crystal, space group, case, functional, result, experiment
tetragonal Hf₂TaRu, "P4/mmm, #123", -, PBEsol, elastic constant C13 130.0 GPa; elastic constant C33 236.3 GPa; elastic constant C44 91.04 GPa; Poisson's ratio (Hill average) 0.303; longitudinal speed of sound in a polycrystal 4.372 km/s; transverse speed of sound in a polycrystal 2.326 km/s, -
tetragonal Ca₂PH, "P4/nmm, #129", -, PBEsol, elastic constant C13 19.93 GPa; elastic constant C33 156.2 GPa; elastic constant C44 32.38 GPa; Poisson's ratio (Hill average) 0.213; longitudinal speed of sound in a polycrystal 6.512 km/s; transverse speed of sound in a polycrystal 3.931 km/s, -
tetragonal Au₂PdIn, "I4/mmm, #139", -, HSE06, elastic constant C13 109.3 GPa; elastic constant C33 143.5 GPa; elastic constant C44 21.71 GPa; Poisson's ratio (Hill average) 0.415, -
hexagonal Ti, "P6/mmm, #191", -, r2SCAN, elastic constant C13 52.41 GPa; elastic constant C33 270.6 GPa; elastic constant C44 64.55 GPa; Poisson's ratio (Hill average) 0.251; longitudinal speed of sound in a polycrystal 6.753 km/s; transverse speed of sound in a polycrystal 3.894 km/s, "C13 = 60.8 GPa (300 K, measured polycrystal stiffness), C33 = 228.4 GPa (300 K, measured polycrystal stiffness), C44 = 70.5 GPa (300 K, measured polycrystal stiffness); Ti (P63/mmc): Poisson's ratio = 0.321 (293 K), longitudinal speed of sound = 6.07 km/s (polycrystal, 295 K), transverse speed of sound = 3.125 km/s (polycrystal, 295 K)"
tetragonal TaPd₂Au, "I4/mmm, #139", -, PBEsol, elastic constant C13 182.9 GPa; elastic constant C33 325.7 GPa; elastic constant C44 113.4 GPa; Poisson's ratio (Hill average) 0.335; longitudinal speed of sound in a polycrystal 4.678 km/s; transverse speed of sound in a polycrystal 2.329 km/s, -
Ir2CoAl4, P4/mmm, -, PBEsol, elastic constant C13 151.9 GPa; elastic constant C33 249.8 GPa; elastic constant C44 83.58 GPa; largest spin moment on one atom 0.437 μB; Poisson's ratio (Hill average) 0.335; longitudinal speed of sound in a polycrystal 5.398 km/s, -
rhombohedral Sc₂YS, "R-3m, #166", -, HSE06, elastic constant C13 33.81 GPa; elastic constant C33 138.2 GPa; elastic constant C44 22.92 GPa; Poisson's ratio (Hill average) 0.292; longitudinal speed of sound in a polycrystal 5.325 km/s; transverse speed of sound in a polycrystal 2.886 km/s, -
hexagonal Al₂TeSe, "P6₃mc, #186", -, rev-vdW-DF2, elastic constant C13 9.07 GPa; elastic constant C33 33.05 GPa; elastic constant C44 7.86 GPa; Poisson's ratio (Hill average) 0.252, -
tetragonal CsLiZnTe₂, "I-4m2, #119", -, r2SCAN, elastic constant C13 13.37 GPa; elastic constant C33 33.33 GPa; elastic constant C44 14.29 GPa; Poisson's ratio (Hill average) 0.232; longitudinal speed of sound in a polycrystal 2.948 km/s; transverse speed of sound in a polycrystal 1.740 km/s, -
Rb2MgCl2Br2, I4/mmm, -, r2SCAN, elastic constant C13 11.06 GPa; elastic constant C33 38.68 GPa; elastic constant C44 5.19 GPa; Poisson's ratio (Hill average) 0.300; longitudinal speed of sound in a polycrystal 3.283 km/s; transverse speed of sound in a polycrystal 1.755 km/s, -
tetragonal Zr₂Pd₂InBi, "I-42d, #122", -, PBEsol, elastic constant C13 90.63 GPa; elastic constant C33 180.7 GPa; elastic constant C44 58.14 GPa; Poisson's ratio (Hill average) 0.310; longitudinal speed of sound in a polycrystal 4.563 km/s; transverse speed of sound in a polycrystal 2.394 km/s, -
hexagonal WMoN₂, "P-6m2, #187", -, PBEsol, elastic constant C13 256.2 GPa; elastic constant C33 731.5 GPa; elastic constant C44 119.0 GPa; Poisson's ratio (Hill average) 0.304; longitudinal speed of sound in a polycrystal 6.955 km/s; transverse speed of sound in a polycrystal 3.694 km/s, -
YMgAsO, P4/nmm, -, PBEsol, elastic constant C13 41.80 GPa; elastic constant C33 111.1 GPa; elastic constant C44 20.98 GPa; Poisson's ratio (Hill average) 0.289; longitudinal speed of sound in a polycrystal 5.111 km/s; transverse speed of sound in a polycrystal 2.783 km/s, -
D022 TiAl₃, "I4/mmm, #139", -, r2SCAN, elastic constant C13 49.88 GPa; elastic constant C33 235.7 GPa; elastic constant C44 104.1 GPa; Poisson's ratio (Hill average) 0.173; longitudinal speed of sound in a polycrystal 8.452 km/s; transverse speed of sound in a polycrystal 5.316 km/s, "C13 = 45.5 GPa (tetragonal, single crystal), C33 = 217.5 GPa (tetragonal, single crystal), C44 = 92 GPa (tetragonal, single crystal), Poisson's ratio = 0.16 (single crystal)"
delafossite AgScO2, R-3m, -, HSE06, elastic constant C13 78.23 GPa; elastic constant C33 347.8 GPa; elastic constant C44 12.85 GPa; Poisson's ratio (Hill average) 0.358, -
tetragonal Sr₂PdH₄, "I4/mmm, #139", -, LDA, elastic constant C13 28.82 GPa; elastic constant C33 84.90 GPa; elastic constant C44 18.99 GPa; Poisson's ratio (Hill average) 0.275; longitudinal speed of sound in a polycrystal 4.093 km/s; transverse speed of sound in a polycrystal 2.279 km/s, -
tetragonal K₅AgO₂Po, "P4/mmm, #123", -, r2SCAN, elastic constant C13 14.91 GPa; elastic constant C33 48.66 GPa; elastic constant C44 7.48 GPa; Poisson's ratio (Hill average) 0.298; longitudinal speed of sound in a polycrystal 3.389 km/s; transverse speed of sound in a polycrystal 1.819 km/s, -
Ag3TlGa2S6, I-4, -, PBEsol, elastic constant C13 58.20 GPa; elastic constant C33 78.72 GPa; elastic constant C44 24.82 GPa; Poisson's ratio (Hill average) 0.369; longitudinal speed of sound in a polycrystal 4.138 km/s; transverse speed of sound in a polycrystal 1.883 km/s, -
tetragonal LaCoAs, "I4₁md, #109", on the lattice of LaPtAs, PBEsol, elastic constant C13 40.41 GPa; elastic constant C33 93.18 GPa; elastic constant C44 30.14 GPa; largest spin moment on one atom 0.562 μB; Poisson's ratio (Hill average) 0.271; longitudinal speed of sound in a polycrystal 3.688 km/s, -
tetragonal Hf₂CrZn, "P4/mmm, #123", -, PBEsol, elastic constant C13 106.0 GPa; elastic constant C33 163.0 GPa; elastic constant C44 49.34 GPa; Poisson's ratio (Hill average) 0.335; longitudinal speed of sound in a polycrystal 4.138 km/s; transverse speed of sound in a polycrystal 2.062 km/s, -
SrGeS2, P4/mmm, -, r2SCAN, elastic constant C13 19.37 GPa; elastic constant C33 142.6 GPa; elastic constant C44 20.62 GPa; Poisson's ratio (Hill average) 0.257; longitudinal speed of sound in a polycrystal 5.239 km/s; transverse speed of sound in a polycrystal 2.998 km/s, -
trigonal Na₂BeGeAs₂, "P3m1, #156", -, LDA, elastic constant C13 14.33 GPa; elastic constant C33 57.93 GPa; elastic constant C44 9.22 GPa; median energy of the optical transitions 3.160 eV; Poisson's ratio (Hill average) 0.274, -
tetragonal MnFeCo₄Ga₂, "P4/mmm, #123", -, LDA, elastic constant C13 209.5 GPa; elastic constant C33 302.3 GPa; elastic constant C44 159.7 GPa; largest spin moment on one atom 2.675 μB; magnetocrystalline anisotropy (positive for an easy axis) -0.005 meV/atom; magnetocrystalline anisotropy per volume (positive for an easy axis) -0.076 MJ/m³, -
tetragonal BiSbO₄, "I4₁/amd, #141", -, PBEsol, elastic constant C13 87.40 GPa; elastic constant C33 245.6 GPa; elastic constant C44 35.12 GPa; Poisson's ratio (Hill average) 0.365; longitudinal speed of sound in a polycrystal 4.837 km/s; transverse speed of sound in a polycrystal 2.232 km/s, -
rhombohedral LiSbSe₂, "R-3m, #166", -, LDA, elastic constant C13 30.83 GPa; elastic constant C33 70.19 GPa; elastic constant C44 31.71 GPa; Poisson's ratio (Hill average) 0.244; longitudinal speed of sound in a polycrystal 4.081 km/s; transverse speed of sound in a polycrystal 2.375 km/s, -
tetragonal V₂CrIr₉, "P4/mmm, #123", -, PBEsol, elastic constant C13 232.2 GPa; elastic constant C33 588.8 GPa; elastic constant C44 288.1 GPa; largest spin moment on one atom 1.510 μB; Poisson's ratio (Hill average) 0.224; longitudinal speed of sound in a polycrystal 5.902 km/s, -
trigonal CdZn₃S₃Se, "P3m1, #156", -, PBEsol, elastic constant C13 44.40 GPa; elastic constant C33 132.1 GPa; elastic constant C44 21.91 GPa; Poisson's ratio (Hill average) 0.327; longitudinal speed of sound in a polycrystal 4.702 km/s; transverse speed of sound in a polycrystal 2.384 km/s, -
tetragonal Sr₄CdS₅, "I4/mmm, #139", -, PBEsol, elastic constant C13 23.64 GPa; elastic constant C33 122.7 GPa; elastic constant C44 24.30 GPa; Poisson's ratio (Hill average) 0.252; longitudinal speed of sound in a polycrystal 4.940 km/s; transverse speed of sound in a polycrystal 2.844 km/s, -
rhombohedral COSe, "R3m, #160", on the lattice of COS, r2SCAN+D3(BJ), elastic constant C13 3.68 GPa; elastic constant C33 59.20 GPa; elastic constant C44 4.13 GPa; Poisson's ratio (Hill average) 0.279, -
rhombohedral BeZn₆Te₇, "R3, #146", -, PBEsol, elastic constant C13 29.10 GPa; elastic constant C33 98.66 GPa; elastic constant C44 23.10 GPa; Poisson's ratio (Hill average) 0.285; longitudinal speed of sound in a polycrystal 3.908 km/s; transverse speed of sound in a polycrystal 2.144 km/s, -
niggliite (PtSn), -, -, PBEsol, elastic constant C13 95.98 GPa; elastic constant C33 306.7 GPa; elastic constant C44 64.50 GPa; Poisson's ratio (Hill average) 0.354; longitudinal speed of sound in a polycrystal 4.024 km/s; transverse speed of sound in a polycrystal 1.912 km/s, -
tetragonal Ta₂WAl, "P4/mmm, #123", -, LDA, elastic constant C13 162.7 GPa; elastic constant C33 323.2 GPa; elastic constant C44 109.9 GPa; Poisson's ratio (Hill average) 0.316; longitudinal speed of sound in a polycrystal 4.803 km/s; transverse speed of sound in a polycrystal 2.492 km/s, -